First-principles data

Crystal & Symmetry & System & experiment & Method & Remark & Computed electronic band gap [eV] \\
\hline
cadmium bromide & - & sheet, 2L, θ = 0°, Br aligned over a deeper Br atom & - & HSEsol & - & 4.21 \\
WMoSe4 & P-6m2 & - & Mo0.5W0.5Se2 (monolayer, P63/mmc): optical gap = 1.57 eV (monolayer, 300 K, photoluminescence) & HSE03 & - & 1.13 \\
HfSSe & - & sheet, two layers, parallel, S over Hf & - & rSCAN & - & 0.85 \\
Al2Ni2RuCuTi2 & P4mm & superlattice period 1 + 1 & - & r²SCAN & - & 0.00 \\
B2 KCl & Pm-3m & - & KCl (phase not stated): band gap = 8.5 eV (77 K) & HSE & - & 6.17 \\
Sr & Fm-3m & - & band gap = 0 eV (fcc, a metal, no gap) & GGA-PBEsol & - & 0.00 \\
InYCl2 & - & sheet, two monolayers stacked with a 180° twist, chlorine above yttrium & - & LDA (VWN) & - & 0.00 \\
GaInSeTe & - & sheet, two monolayers stacked with a 180° twist, selenium above tellurium & - & PBE+D3(BJ) & doubtful: the gap is so narrow that the bands may be crossed or inverted & 0.14 \\